- β-SnSe in Cmcm: HSE06 hybrid DFT calculated minimum vertical gap between the valence and conduction bands 0.71 eV [measured: SnSe (orthorhombic layered Pmcn, Pnma): smallest direct gap 1.05 eV (300 K, polarised white-light reflection/transmission)]
- IrSbSe in Pca21: HSE06 hybrid DFT calculated minimum vertical gap between the valence and conduction bands 1.97 eV
- L12 RhMn₃ in Pm3̄m: DFT (PBE) net spin moment 0.4 μB per atom
- Co₂LuSi₂ in I4/mmm: DFT (PBE) volume 14 Å3/atom